Computed values

ordered In0.6Al0.4As0.8Sb0.2 in C2, Mg_{Al} (next to 4 As), site fraction 1/6 | PBEsol | substitution energy 0.3 eV
calcium scandium gold telluride (CaScAuTe3) in P2_1/m, (110)-oriented surface, film thickness 10.9 Å | HISS | electron affinity 3.5 eV
CuIn3P2S2 in P-4m2, Bi substituting for S, 1 in 8 | HSE06 | theoretical gap between filled and empty levels 0.000 eV
ordered Si0.375Ge0.625O2 in P1 | r2SCAN | energy of formation -2.2 eV/atom
HgZn2SeTe2 in P1, neutral Se vacancy (site 1 of 2), 24-atom cell | PBEsol | theoretical widest gap near the Fermi level 0.582 eV | theoretical gap between filled and empty levels 0.582 eV
Ir-Cu compound IrCu in C2/m | HSE06 | density of states within about 0.2 eV of the Fermi level 0.674 states/eV per atom
ordered In0.375Ga0.375Al0.25P in P-4, neutral V_{Al} (site 2 of 2), 32-atom host supercell | r2SCAN | mean outward shift of the defect site's first shell of neighbours -0.103 Å | largest shift of a host atom 0.103 Å
L12 Pd3Sn in Pm-3m, Mo substituting for Pd, 1 in 24 | MS1 (remark: doubtful: the moment doesn't fit the electron count, so bands are partly filled on this k-mesh) | net spin moment of the cell 2.882 μB | largest spin moment on one atom 1.723 μB
Ni4InSb in Cmcm | MACE-MPA-0 (machine-learned potential) (remark: without LO-TO splitting) | top optical phonon 236 cm-1
CrSbS3 in Pnma, P substituting for S (next to 2 Cr and 1 Sb), 1 in 24 | GAM | theoretical widest gap near the Fermi level 0.585 eV | theoretical gap between filled and empty levels 0.000 eV; vs experiment: undoped CrSbS3 (Pnma): band gap 0.9 eV (resistivity against temperature)
Ga3PAs2 in Cmc21, (010) surface, 10.2 Å film | r2SCAN | ionization energy 5.1 eV
ordered Hf0.6Ti0.4N in I4/mmm, neutral V_{Hf} (site 2 of 2), 50-atom supercell, elemental reference states | HSE06 (remark: doubtful: it includes the strain energy of another functional's geometry) | defect formation energy 1.8 eV
Pt-Pd compound Pt8Pd in I4/mmm | EAM (force field) | bulk modulus 284 GPa
Ca2Bi2SbPO8 in Cm | PBEsol | volume 17 Å³/atom
zirconium niobium chromium carbide (ZrNb2CrC4) in R3m | PBEsol | elastic constant C13 179.1 GPa | elastic constant C33 485.9 GPa | elastic constant C44 221.2 GPa | largest spin moment on one atom 1.468 μB | Poisson's ratio (Hill average) 0.231 | longitudinal speed of sound in a polycrystal 8.501 km/s
Ag2SbBS4 in Pmn2_1, neutral B_{S} (site 1 of 3), 32-atom host supercell | r²SCAN50 (remark: doubtful) | theoretical widest gap near the Fermi level 2.869 eV